Computed values

PBE0 gives Zr3Ge3N8 (R3, No. 146) a calculated smallest direct gap of 4.304 eV.
PBE+D3 predicts that ordered Sn0.25Si0.75O2 (C2, No. 5) (ε_biax = -1% in the (001) plane) has a calculated smallest direct gap of 3.489 eV.
HSE06+D3(BJ)-ATM predicts that ordered Hf0.5Zr0.25Ti0.25O2 (C222, No. 21) (ε_biax = +1.2% in the (001) plane) has a calculated smallest direct gap of 4.647 eV.
rev-vdW-DF2 gives AgInClBr (Amm2, No. 38) (-1.5% [100] uniaxial strain) a calculated smallest direct gap of 1.764 eV.
WC gives NaMgSb (P4/nmm, No. 129) a calculated smallest direct gap of 1.165 eV.
DFT (LDA) predicts that Tl2SnSe3 (P-1, No. 2) has a calculated smallest direct gap of 0.668 eV. When Tl2SnSe3 (Pnma) is measured, the band gap is 1.3 eV.
PBE0 predicts that ordered Ga0.6Al0.4As0.2Sb0.8 (Imm2, No. 44) ([100]–[001] shear strain: +4.5%) (remark: doubtful: the step to a band edge, which was taken from another method's bands, may not hold here) has a calculated smallest direct gap of 1.486 eV.
GLLB-SC gives BN (P-6m2, No. 187) (ε_biax = +1% in the (0001) plane) a calculated smallest direct gap of 7.476 eV. Experimentally, BN (hexagonal (layered), P63/mmc) has a smallest direct gap of 6.42 eV (film, 300 K, photocurrent excitation spectroscopy).
HSE06@PBE predicts that Cd6SSe5 (P3m1, No. 156) ([0001]–[11-20] shear strain: +2.25%) has a calculated smallest direct gap of 1.319 eV.
DFT-r2SCAN gives Sc2CS (P3m1) (-2.25% biaxial strain in the (0001) plane, other dimensions held) a calculated smallest direct gap of 1.427 eV.
RPBE gives wurtzite AlSb (ε_biax = -0.5% in the (0001) plane) a calculated smallest direct gap of 1.064 eV. In the lab, unstrained AlSb (F-43m) shows a smallest direct gap of 2.22 eV.
DFT-PBEsol gives a sheet of GeSe (+2% biaxial strain in its plane) a calculated smallest direct gap of 1.044 eV.
PW91 gives ordered Ge0.25Si0.75 (Pm, No. 6) (ε_biax = -1.5% in the (001) plane) a calculated smallest direct gap of 0.504 eV.
DFT-PBEsol gives YNbO4 (P21, No. 4) a calculated smallest direct gap of 2.911 eV. When YNbO4 (monoclinic fergusonite, C2/c) is measured, the band gap is 4.56 eV (powder, 300 K, diffuse reflectance).
HSE06@PBE gives Sn2ZrHfO6 (P4/mmm) a calculated smallest direct gap of 2.773 eV.
DFT-PBEsol predicts that ScNiSb (F-43m, No. 216) (in the unit cell of HoNiSb) has a calculated smallest direct gap of 1.097 eV.